TiMnMoO<sub>7</sub> (space group P-1) by r²SCAN → largest local magnetic moment (spin contribution) 2.790 μB
Hf3Zr2C2N3 (space group R3m), +1.6% biaxial strain in the (0001) plane by GGA-PBE → volume 12.5 Å3/atom
TiMoN (space group C2) by GGA-PBE → average DOS within approximately ±0.4 eV of the Fermi level 0.645 states/eV per atom, relative energy vs. I-4m2 ordering -16.52 meV per atom
Sr<sub>2</sub>HfTiO<sub>6</sub> (space group P4/mmm), biaxial ε<sub>∥</sub> = +1%, (001) plane by GGA-PBEsol → elastic strain energy 2.912 meV per atom, average in-plane stress (tensile positive) 3.862 GPa
zinc-blende gallium(III) arsenide (space group F-43m) by GFN1-xTB (tight binding) → G<sub>H</sub> 29.65 GPa, Young's modulus (Voigt–Reuss–Hill average) 75.61 GPa, elastic stiffness constant C<sub>11</sub> 83.77 GPa, elastic stiffness constant C<sub>12</sub> 42.11 GPa, elastic stiffness constant C<sub>44</sub> 37.58 GPa [expt.: shear modulus = 46.6 GPa, Young's modulus = 124 GPa, C11 = 118.8 GPa (single crystal, 300 K), C12 = 53.8 GPa (zinc blende, 300 K), C44 = 59.44 GPa (β-ZnS type, single crystal, 298 K)]
CuGaSSe (space group Cc), +2.4% biaxial strain in the (100) plane by B3LYP → calculated energy band gap 1.54 eV [expt.: unstrained CuGaSSe (I-42d): optical gap = 1.92 eV (temperature not clearly stated, probably 77 K, absorption)]
L10 FePd (space group P4/mmm), no spin by SCAN → average DOS within approximately ±0.4 eV of the Fermi level 1.953 states/eV per atom
PbZnS<sub>2</sub> (space group P3m1), cell parameters taken from HgZnS<sub>2</sub> by GGA-PBE → mean distance to the closest neighbouring atom 2.387 angstrom, average distance from the Pb site to its 4 nearest neighbors 2.700 angstrom
Ti<sub>3</sub>Nb<sub>2</sub>N<sub>5</sub> (space group Immm), biaxial ε<sub>∥</sub> = +1%, (001) plane by GGA-PBEsol → volume 9.9 Å3/atom
Nb<sub>2</sub>MnCoSb<sub>2</sub> (space group R3m) by SevenNet-0 (machine-learned potential) → bulk modulus B 152 GPa
InCo<sub>2</sub>Sb (space group P-6m2) by GGA-PBE → magnetic moment per atom 0.41 μ_B/atom
Gd<sub>2</sub>NiIn<sub>8</sub> (space group P4/mmm) by PBE+U → magnetic moment per atom 1.31 μ_B/atom
Sc<sub>2</sub>TaNbO<sub>8</sub> (space group P2), P2 site ordering, fraction of unlike pairs = 50% by GGA-PBEsol → volume 11.6 Å3/atom
Mg6SSe5 (space group P3m1) by GGA-PBEsol (remark: doubtful: it includes the strain energy of another functional's geometry) → ΔE<sub>f</sub> -1.24 eV/atom
PbSi<sub>4</sub>C<sub>3</sub>Ge<sub>2</sub> (space group I-4m2) by GFN1-xTB (tight binding) (remark: without LO-TO splitting) → maximum zone-center phonon frequency (no LO-TO splitting) 561 cm^-1
TaGaSi (space group P3212) by PET-OMat-S (machine-learned potential) → bulk modulus B 148 GPa
Ba<sub>3</sub>Cd<sub>2</sub>Sb<sub>4</sub> (space group C2/m), uniaxial strain ∥ [010]: -1% by GGA-PBE → maximum first-shell Ba–neighbour separation r<sub>max</sub> 3.853 angstrom, average Poisson strain 0.347 %
ScBa<sub>2</sub>Cu<sub>3</sub>O<sub>7</sub> (space group Pmmm) by LDA+U (remark: doubtful) → average DOS within approximately ±0.4 eV of the Fermi level 0.263 states/eV per atom
CaBaS<sub>2</sub> (space group R-3m) by GGA-PBEsol → ρ 3.729 g/cc, mean distance to the closest neighbouring atom 2.944 angstrom, cell parameter a 4.226 angstrom, c-axis lattice parameter 20.86 angstrom, average distance from the Ba site to its 6 nearest neighbors 3.112 angstrom
fcc platinum by GGA-PBE → average DOS within approximately ±0.2 eV of the Fermi level 1.896 states/eV per atom, mean Fermi speed 3.995 10⁵ m/s
YInAlGaO<sub>6</sub> (space group R3) by r2SCAN+D3(BJ)-ATM → calculated energy band gap 3.49 eV
K<sub>4</sub>NaCl<sub>5</sub> (space group Immm), at p = 4 GPa by SevenNet-0 (machine-learned potential) → volume 26.2 Å3/atom
Co<sub>3</sub>NiSi<sub>8</sub> (space group Pm-3m) by GGA-PBEsol → ΔE<sub>f</sub> -0.58 eV/atom
Si<sub>3</sub>H (space group P-3m1), biaxial ε<sub>∥</sub> = -2%, (0001) plane by rev-vdW-DF2 → elastic strain energy 8.911 meV per atom, average in-plane stress (tensile positive) -3.989 GPa
Al<sub>2</sub>InN<sub>3</sub> (space group P-3m1) by GGA-PBE (remark: without LO-TO splitting) → maximum zone-center phonon frequency (no LO-TO splitting) 683 cm^-1
Ba<sub>2</sub>ZrTiO<sub>6</sub> (space group Fm-3m) by rSCAN (remark: doubtful: it includes the strain energy of another functional's geometry) → ΔE<sub>f</sub> -3.55 eV/atom
PdNiSi<sub>2</sub> (space group Pmn2<sub>1</sub>) by SCAN → average DOS within approximately ±0.2 eV of the Fermi level 0.250 states/eV per atom
Zr2Ti2CN3 (space group R-3m) by TPSS (remark: doubtful: it includes the strain energy of another functional's geometry) → ΔE<sub>f</sub> -1.62 eV/atom
Na4FeO3 (space group Cc), spins alternating (001) planes by GGA-PBEsol → calculated smallest valence-to-conduction band gap at the same k-point 1.140 eV
Li<sub>6</sub>MgCl<sub>8</sub> (space group Fm-3m), biaxial ε<sub>∥</sub> = -0.75%, (110) plane by PET-OMAD-S (machine-learned potential) → volume 17.4 Å3/atom
Zn<sub>2</sub>Cd<sub>4</sub>SeTe<sub>5</sub> (space group Pmm2), biaxial ε<sub>∥</sub> = +0.8%, (010) plane by Stillinger-Weber (force field) → elastic strain energy 1.065 meV per atom, average in-plane stress (tensile positive) 0.685 GPa
ordered Al0.5In0.5GaO3 (space group P-3m1) by SevenNet-l3i5+D3(BJ) (machine-learned potential) → ΔE<sub>f</sub> -2.05 eV/atom